Simulation summary

According to DFT (PBEsol), rhombohedral SrTiO₃ (strontium titanate) (R3m) (lattice fixed to that of BaTiO₃) (remark: without LO-TO splitting) has a top optical phonon of 544 cm⁻¹. In experiments on unstrained SrTiO3 (cubic perovskite, Pm-3m), the highest zone-centre phonon is 546.1 cm⁻¹ (single crystal, 300 K, FTIR reflectivity).
At the DFT (PBE) level, orthorhombic TiVP₂ (Imm2) shows a longest distance from P to its first shell of neighbours of 2.492 Å.
According to DFT (PBE), CeCuGeH (P-3m1) (on the lattice of CeCuSnH) has a shear modulus (Hill average) of 41.54 GPa, a Young's modulus (Hill average) of 95.02 GPa, an elastic constant C11 of 112.4 GPa, an elastic constant C12 of 15.67 GPa and an elastic constant C13 of 20.16 GPa.
At the DFT (PBE) level, Ni (nickel) shows a density of states within about 0.2 eV of the Fermi level of 1.692 states/eV per atom, a mean Fermi velocity of 2.830 10⁵ m/s, a spin polarisation near the Fermi level of -79.36 % and a largest spin moment on one atom of 0.633 μB. Experimentally, it has an ordered moment of 0.62 μB (for Ni, neutron scattering).